{"compound": "LiBaLaWO6", "space_group": "I-4, tetragonal", "method": "r²SCAN", "crystal density [g cm⁻³]": 7.22, "E_hull (compound itself excluded from the hull) [meV per atom]": 23, "cohesive energy (E_coh) [eV atom⁻¹]": 6.23}
{"compound": "manganese(III) chloride", "space_group": "R-3, rhombohedral", "method": "r²SCAN+U+rVV10", "formation energy per atom [eV atom⁻¹]": -1.18}
{"compound": "TaTe2Br6", "space_group": "P-1", "method": "r²SCAN+D4", "formation energy per atom [eV atom⁻¹]": -0.76}
{"compound": "Y4Cu3Ga2Ge3", "space_group": "P-6m2, hexagonal", "method": "GGA-PBE", "magnetic moment per atom [μB per atom]": 0.00}
{"compound": "MnBe", "space_group": "Pm-3m, cubic", "method": "GGA-PBE", "crystal density [g cm⁻³]": 5.34, "E_hull (compound itself excluded from the hull) [meV per atom]": 108, "cohesive energy (E_coh) [eV atom⁻¹]": 3.90, "DOS at the Fermi level [per eV per atom]": 0.59}
{"compound": "TaPt2Cu", "space_group": "I4/mmm, tetragonal", "method": "r²SCAN", "magnetic moment per atom [μB per atom]": 0.00}
{"compound": "strontium hydroxide", "space_group": "Cmc21, orthorhombic", "method": "r²SCAN+rVV10", "average volume per atom [Å^3/atom]": 11.3}
{"compound": "Ta4SiSb2I2", "space_group": "C2/m, monoclinic", "method": "r²SCAN+rVV10", "formation energy per atom [eV atom⁻¹]": -0.22}
{"compound": "melanothallite (Cu2OCl2)", "experiment": "volume 17.38 Å³/atom (diffraction)", "method": "r²SCAN+rVV10", "average volume per atom [Å^3/atom]": 17.0}
{"compound": "TiAl3-type VPd3(0 0 1)", "method": "r²SCAN", "work function [eV]": 4.48}
{"compound": "CsTiBr3", "space_group": "P63/mmc, hexagonal", "method": "a test of r²SCAN+U+rVV10's magnetic order (no splitting calculated)", "average altermagnetic splitting ⟨ΔE⟩ from HSE06 [eV]": 0.000}
{"compound": "CoMn2F6", "space_group": "P2/m", "system": "element: Mn", "method": "PBEsol+U+V (U and V by linear response)", "largest magnetic moment on any atom calculated with PBEsol+U+V [Bohr magnetons]": 4.23}
{"compound": "Rb3GdF6", "space_group": "P21/c, monoclinic", "method": "r²SCAN+rVV10", "formation energy per atom [eV atom⁻¹]": -3.54}
{"compound": "W2IrB6", "space_group": "R-3m, rhombohedral", "method": "r²SCAN", "average volume per atom [Å^3/atom]": 9.4}
{"compound": "CaSiO2(OH)2", "space_group": "Cc, monoclinic", "experiment": "CaSiO2(OH)2 (Fdd2): volume 10.29 Å³/atom (diffraction)", "method": "r²SCAN+rVV10", "average volume per atom [Å^3/atom]": 9.6}
{"compound": "SrTi2O2", "space_group": "R-3m", "method": "r²SCAN", "average volume per atom [Å^3/atom]": 13.5}
{"compound": "CoBe2", "space_group": "Cmcm, orthorhombic", "method": "r²SCAN", "calculated band gap Eg [eV]": 0.00}
{"compound": "SrAgAs", "space_group": "P63/mmc, hexagonal", "experiment": "volume 24.55 Å³/atom (diffraction)", "method": "HSEsol", "average volume per atom [Å^3/atom]": 24.1}
{"compound": "ScPtGe", "space_group": "Pnma, orthorhombic", "method": "r²SCAN", "formation energy per atom [eV atom⁻¹]": -1.12}
{"compound": "MnCuP", "space_group": "P4/nmm, tetragonal", "method": "r²SCAN", "magnetic moment per atom [μB per atom]": 0.00}
{"compound": "ScNiP", "space_group": "F-43m, cubic", "method": "r²SCAN", "average volume per atom [Å^3/atom]": 15.0}
{"compound": "KCuCoF7", "space_group": "Imma, orthorhombic", "method": "r²SCAN+U", "maximum magnetic moment on an individual atom [Bohr magnetons]": 3.00, "μ_0M_s [T]": 0.17, "min(E_non-FM) − EFM [meV per magnetic atom]": -107}
{"compound": "D024 TiPt3", "method": "r²SCAN", "crystal density [g cm⁻³]": 17.44, "E_hull (compound itself excluded from the hull) [meV per atom]": -65, "cohesive energy (E_coh) [eV atom⁻¹]": 6.35, "DOS at the Fermi level [per eV per atom]": 0.24}
{"compound": "KNiZrF7", "space_group": "Cmcm, orthorhombic", "method": "r²SCAN+U", "remark": "the magnetic order is undecided", "maximum magnetic moment on an individual atom [Bohr magnetons]": 1.76, "μ_0M_s [T]": 0.16, "min(E_non-FM) − EFM [meV per magnetic atom]": 0.0}
{"compound": "Li2BaSrP2", "space_group": "P-3m1, trigonal", "method": "r²SCANh", "formation energy per atom [eV atom⁻¹]": -1.15}
{"compound": "Mn2NiAuSb2", "space_group": "P-4m2", "system": "transition: Curie", "method": "PBE linear response, Monte Carlo", "Curie point from linear-response theory [K]": 396}
{"compound": "HgPtF6", "space_group": "R-3, rhombohedral", "method": "r²SCAN", "calculated band gap Eg [eV]": 2.34}
{"compound": "BaAuSb", "space_group": "P63/mmc", "method": "r²SCAN+rVV10", "crystal density [g cm⁻³]": 8.24, "E_hull (compound itself excluded from the hull) [meV per atom]": -127, "cohesive energy (E_coh) [eV atom⁻¹]": 4.01, "DOS at the Fermi level [per eV per atom]": 0.03}
{"compound": "silica", "space_group": "I-4m2, tetragonal", "experiment": "SiO2 (phase not stated): formation enthalpy -911 kJ/mol", "method": "GGA-PBE", "formation energy per atom [eV atom⁻¹]": -2.76}
{"compound": "LiEuP", "space_group": "P63/mmc, hexagonal", "method": "r²SCAN+U, with Eu²⁺ and U = 5 eV", "r2SCAN+U energy of the lowest unoccupied 4f state [eV]": 8.9, "highest filled 4f level in r2SCAN+U [eV]": -1.3}
{"compound": "CaBeSiO4", "space_group": "I-4, tetragonal", "method": "DD-r²SCANH", "lowest direct band-to-band transition energy minus band gap in DD-r2SCANH [eV]": 0.16}
{"compound": "HoTm3O6", "space_group": "R-3, rhombohedral", "method": "GGA-PBE", "crystal density [g cm⁻³]": 8.76, "E_hull (compound itself excluded from the hull) [meV per atom]": 38}